{"compound": "rhombohedral Ac2BiI2", "space_group": "R-3m, No. 166", "method": "rev-vdW-DF2", "ΔE_f [eV per atom]": -1.29}
{"compound": "SnGeO3", "space_group": "R-3", "method": "an optimally tuned hybrid (PBE-based, with a spin-orbit correction)", "theoretical band gap indirectness (E_dir − E_g) from the optimally tuned hybrid [eV]": 1.39}
{"compound": "ATO-type SiO2 at 322 K and 1.6 bar", "system": "20% Xe in Kr, emptied to 0.02 bar", "method": "VASP (rev-vdW-DF2)", "uptake difference q_ads − q_des [mmol/g]": 0.491}
{"compound": "1T-platinum ditelluride", "method": "vdW-DF-cx", "density [g/cm3]": 10.18, "energy relative to the most stable decomposition products [meV/atom]": -74, "DOS at E_F [per eV per atom]": 0.46, "experimental value": "density 10.16 g/cm³ (moncheite)"}
{"compound": "tetragonal CaPd6Sn", "space_group": "P4/mmm, No. 123", "method": "r²SCAN", "magnetization M [μB per atom]": 0.00}
{"compound": "cubic iron ditelluride", "space_group": "Pa-3, No. 205", "method": "HSE06", "theoretical bandgap energy [eV]": 0.00, "experimental value": "FeTe2 (Pnnm): band gap 0.35 eV (electrical transport)"}
{"compound": "tetragonal Li2BaSiSe4", "space_group": "I-42m, No. 121", "method": "r²SCAN", "magnetization M [μB per atom]": 0.00}
{"compound": "orthorhombic PbLaO2Br(010) surface", "space_group": "Cmcm, No. 63", "method": "r2SCAN+rVV10", "electron affinity χ from a semilocal functional [eV]": 2.96, "IE (semilocal DFT) [eV]": 6.24}
{"compound": "rhombohedral Tb2Al3C3H2", "space_group": "R3m, No. 160", "method": "r²SCAN", "cell volume per atom [Å³ per atom]": 12.2}
{"compound": "BaBr2", "space_group": "Pbca", "method": "r²SCAN", "ΔE_f [eV per atom]": -2.52, "experimental value": "BaBr2 (Pnma): formation enthalpy -757.3 kJ/mol (298 K)"}
{"compound": "orthorhombic Ba2ScGaO5", "space_group": "Imma, No. 74", "system": "ion: Cr3+, site: Sc", "method": "NEVPT2", "E(⁴T_2) of Cr³⁺ [eV]": 1.86, "E(⁴T_1(F)) of Cr³⁺ [eV]": 2.92}
{"compound": "trigonal MgSnCl6", "space_group": "P312, No. 149", "method": "r2SCAN+rVV10", "magnetization M [μB per atom]": 0.00}
{"compound": "orthorhombic chromium(III) oxychloride", "space_group": "Pmmn, No. 59", "system": "compare: mixture", "method": "LDA", "volume V calculated within the local density approximation (LDA) [Å³ per atom]": 14.81, "LDA formation energy [eV per atom]": -1.715, "maximum local magnetic moment (LDA) [Bohr magnetons]": 2.33, "experimental value": "formation enthalpy -139 kcal/mol"}
{"compound": "orthorhombic Li3AlP2", "space_group": "Cmce, No. 64", "method": "r²SCAN", "magnetization M [μB per atom]": 0.00}
{"compound": "Si: the Si(001) surface with 1 As, 1 Si and 2 H added, structure eef83c", "method": "Our DFT code (PBEsol)", "energy change from the start [eV]": -2.17}
{"compound": "cubic Rh2BeGe", "space_group": "Fm-3m, No. 225", "method": "r²SCAN", "magnetization M [μB per atom]": 0.00}
{"compound": "tetragonal BeGa2Te4", "space_group": "I-4, No. 82", "method": "r2SCAN+rVV10", "cell volume per atom [Å³ per atom]": 28.3}
{"compound": "orthorhombic FeCoP", "space_group": "Pnma, No. 62", "method": "r²SCAN", "theoretical bandgap energy [eV]": 0.00}
{"compound": "tetragonal CaRuIrSi2", "space_group": "I-4m2, No. 119", "method": "r²SCAN", "ΔE_f [eV per atom]": -0.93}
{"compound": "Th5O8Te2", "space_group": "I4/mmm", "method": "PBEsol", "ΔE_f [eV per atom]": -3.43}
{"compound": "cubic Ru3Ir3Pt2P4", "space_group": "P-43m, No. 215", "method": "r²SCAN", "magnetization M [μB per atom]": 0.00}
{"compound": "monoclinic BiHgO2Cl", "space_group": "C2/c, No. 15", "method": "HSE06", "theoretical bandgap energy [eV]": 3.00}
{"compound": "wurtzite aluminum antimonide", "method": "HSE06", "theoretical bandgap energy [eV]": 1.64, "experimental value": "AlSb (phase not stated): band gap 1.65 eV (77 K, indirect)"}
{"compound": "rhombohedral ThSn3N", "space_group": "R-3m, No. 166", "method": "r²SCAN", "cell volume per atom [Å³ per atom]": 25.4}
{"compound": "tetragonal Mg3Pt4Hg", "space_group": "P4/mmm, No. 123", "method": "r²SCAN", "density [g/cm3]": 13.67, "energy relative to the most stable decomposition products [meV/atom]": 45, "E_coh per atom [eV per atom]": 4.23, "DOS at E_F [per eV per atom]": 0.23}
{"compound": "4H-SiC sample with 10^20.7 aluminum impurity atoms per cubic centimeter, grown at an anion share of 0.7 and a temperature of 2200 °C", "method": "Our DFT code (r2SCAN)", "log10 p (cm^-3)": 20.70, "dopant chemical potential relative to saturation [eV]": 0.0929}
{"compound": "orthorhombic lanthanum tantalate", "method": "r²SCAN", "ΔE_f [eV per atom]": -3.53}
{"compound": "CaAl2O(BO3)2", "space_group": "R32", "method": "HSE06", "theoretical minimum direct band gap [eV]": 6.55}
{"compound": "triclinic Ca3Be2F10", "space_group": "P-1, No. 2", "method": "r2SCAN+rVV10", "ΔE_f [eV per atom]": -3.93}
{"compound": "orthorhombic BaSiH2(120) surface", "space_group": "Pnma, No. 62", "method": "r2SCAN+rVV10", "surface energy γ [J m-2]": 0.66}
{"compound": "rhombohedral YCuOS", "space_group": "R-3m, No. 166", "method": "a learned potential, on slabs that it relaxed and DFT didn't", "mean surface energy γ of the equilibrium morphology (slabs relaxed by ML force field, not by DFT) [J m-2]": 0.71, "surface area share of the dominant form in the equilibrium morphology (slabs relaxed by ML potential, not DFT) [%]": 72, "flatness of the Wulff polyhedron based on surface slabs relaxed only with a machine-learned force field": 1.23, "equilibrium morphology elongation (slabs optimised with an ML potential, not with DFT)": 1, "Wulff shape sphericity (MLIP-relaxed slabs, no DFT relaxation)": 0.84}
{"compound": "cubic Hf3Mo(311) surface", "space_group": "Fm-3m, No. 225", "method": "r2SCAN+rVV10", "electron work function [eV]": 3.54}